Calculated properties

crystal & space group & measured & functional & cell volume per atom [A^3/atom] \\
\hline
Ba₂Ge₂Bi & C2/m, monoclinic & - & DFT-r2SCAN & 35.3 \\
Mo₃Fe & Pm3̄n, cubic & - & DFT-PBEsol & 14.2 \\
K13Fe17O32 & I-4 & - & DFT-HSE06 & 16.0 \\
Ca3NbO5 & P21/c & - & DFT-r2SCAN & 13.0 \\
CuVN2 & I-42d & - & DFT-r2SCAN & 10.9 \\
rhombohedral chromic sulfide & R3̄, rhombohedral & - & DFT-r2SCAN & 17.2 \\
La₂V₅Sb₃ & Amm2, orthorhombic & - & r2SCAN+rVV10 & 22.9 \\
BaIrTe₃ & C2/c, monoclinic & - & DFT-r2SCAN & 32.9 \\
TaMn₂Fe₆ & Imm2, orthorhombic & - & DFT-r2SCAN & 13.0 \\
rock-salt YS & Fm-3m & volume 20.65 Å³/atom (diffraction) & DFT-r2SCAN & 21.1 \\
W₂Au₃P₅ & Pmn2₁, orthorhombic & - & r2SCAN+rVV10 & 15.9 \\
BaMn₃FeF₁₁ & C2, monoclinic & - & DFT-r2SCAN & 14.4 \\
ScSb3Te6 & P21/m & - & r2SCAN+rVV10 & 32.5 \\
Cu2PtSi & P1 & - & DFT-r2SCAN & 12.8 \\
CuScO(AsO₄) & Pnma, orthorhombic & - & r2SCAN+U & 12.4 \\
TaCr₂C₂P & P6₃/mmc, hexagonal & - & DFT-PBEsol & 10.5 \\